Calculated properties

| formula | space group | system | theory | computed E_gap [eV] | observed |
|---|---|---|---|---|---|
| SrWO4 | I-42m | - | HSE06 | 6.16 | - |
| Rb2NbVH6 | P-3m1 | - | r2SCAN+rVV10 | 1.69 | - |
| Ba2SrTaO6 | P1 | - | PBEsol | 3.02 | - |
| ordered Cs0.6Na0.4Br | Cmmm | - | r2SCAN | 4.14 | - |
| MnAl2Te4 | I-42m | - | r2SCANh | 2.20 | - |
| Cs2Pd3Se4 | Fmmm | - | PBE | 1.05 | - |
| Hg4SiS6 | Cc | - | r2SCANh | 1.27 | - |
| Cs2LiF3 | Cmcm | - | r2SCAN0 | 8.71 | - |
| Li2NiTiO4 | P2/m | - | r2SCAN+U | 2.15 | - |
| CsRb2BiF6 | R3 | - | DD-r2SCANH with spin-orbit coupling | 8.21 | - |
| Au3TeBr | R3m | - | HSE06 | 2.27 | - |
| Si7H10 | R3 | - | HSE06 | 3.94 | - |
| Al2NbO5F | C2/m | - | HSE06 | 4.88 | - |
| PdIF | Pca21 | - | r2SCAN+rVV10 | 0.37 | - |
| Cs2TeF6 | P-3m1 | - | HSE06 | 5.12 | - |
| HgPo | P3121 | - | HSE06 | 0.49 | - |
| spinel MnO2 | - | - | B3LYP | 3.72 | MnO2 (β, P42/mnm): band gap = 0.26 eV |
| WMoTe4 | P-3m1 | - | r2SCAN+D4 | 0.91 | - |
| Mg2(OH)3Cl | Pm | - | HSE06 | 5.52 | - |
| FeAuF6 | R-3 | - | r2SCAN+U | 1.31 | - |
| BeGa2S4 | I-4 | - | HSE06 | 3.88 | - |
| BiCdO2Br | P21/m | - | vdW-DF3-opt2 | 2.53 | BiCdO2Br (alloy, I4/mmm): band gap = 2.76 eV (nanostructure, diffuse reflectance) |
| BC2N | R3m | - | HSE06 | 5.01 | BC2N (phase not stated): band gap = 2.1 eV (indirect, high-resolution EELS) |
| PaXeF9 | P1 | - | r2SCAN+D4 | 3.80 | - |
| Mg4CdZnN4 | P4/mmm | - | DD-r2SCANH with spin-orbit coupling | 3.08 | - |
| CaBe4CN2 | R-3m | - | HSE06 | 1.86 | - |
| CdAl2SeS3 | P21 | - | r2SCAN | 3.02 | - |
| CsBaSb | P4/nmm | - | DD-r2SCANH with spin-orbit coupling | 2.09 | - |
| SnBr2 | Pnma | - | HSE06 | 3.20 | band gap = 3.5 eV (single crystal, 300 K, optical absorption) |
| PbF4 | I41/a | - | HSE06 | 3.60 | - |
| NbMn2 | P63/mmc | no spin | r2SCAN | 0.00 | - |
| FeOCl | Pmmn | - | PBE | 0.31 | band gap = 1.9 eV |